compound & symmetry & case & expt. & functional & remark & computed E$_g$ [eV] \\
\hline
AlInN$_2$ & R3m, #160 & +1.5% equibiaxial strain in (10$\bar{1}$0) & Al0.5In0.5N (alloy, wurtzite, P63mc): optical gap = 2.56 eV (film, sputtered on sapphire, degenerate n-type 10^20-10^21 cm-3, Burstein-Moss shifted) & evGW0@r²SCAN & - & 1.81 \\
vanadium(II) selenide & P6$_3$/mmc, #194 & -1.6% equibiaxial strain in (0001) & - & HSE06 & not the ground state; doubtful & 1.35 \\
chalcopyrite zinc germanium dinitride & - & - & ZnGeN2 (Pna21): band gap = 3.2 eV & PBE0 & - & 3.69 \\
ZnHg$_3$Se$_4$ & R3m, #160 & - & - & r²SCANh & - & 0.19 \\
Zn$_4$MgS$_3$Te$_2$ & Imm2, #44 & - & - & HSE06 & - & 1.94 \\
ScCdAgSe$_3$ & Cm, #8 & - & - & HSE06 & - & 2.22 \\
AlAg$_2$Au$_2$ & I4/mmm, #139 & constrained to the Pd$_2$Ag$_2$Al lattice & - & r2SCAN & - & 0.00 \\
antifluorite magnesium methanide & - & +1.5% equibiaxial strain in (001) & - & DD-r²SCANH & - & 1.61 \\
WMgS$_4$ & P2/c, #13 & -1.5% equibiaxial strain in (100) & - & TASK & - & 0.38 \\
Zn$_3$MgO$_4$ & Pmmm, #47 & constrained to the MgCd$_3$O$_4$ lattice & Mg0.25Zn0.75O (alloy, wurtzite, P63mc): band gap = 3.8 eV (film, 300 K, optical absorption) & LDA & - & 0.42 \\
TaZr$_3$C$_2$N$_2$ & R$\bar{3}$m, #166 & -3% equibiaxial strain in (0001) & - & HSE06 & - & 0.00 \\
LiSrRhF6 & P312 & - & - & HSE06 & - & 4.72 \\
AlTi$_5$C$_2$ & P$\bar{6}$m2, #187 & constrained to the Zr$_5$AlC$_2$ lattice & - & HSE12s & - & 0.00 \\
AlBN$_2$ & Cm, #8 & +0.5% equibiaxial strain in (100) & - & MN15 & - & 5.72 \\
SnSi$_3$ & P$\bar{4}$m2, #115 & - & - & evGW0@r²SCAN & - & 0.78 \\
A15 SnMo$_3$ & Pm$\bar{3}$n, #223 & biaxially strained by -3% in the (001) plane, cell otherwise fixed & - & LDA (VWN) & - & 0.00 \\